First-principles data

Experimentally, ZrO2 (P21/c) has a = 5.147, b = 5.204, c = 5.313 Å (X-ray powder diffraction, on the paper's own axes). When monoclinic ZrO2 is calculated with SCAN, the cell length a is 5.154 Å, the length of lattice vector b is 5.223 Å, the unit cell dimension c is 5.327 Å and the interaxial angle β is 99.42 °.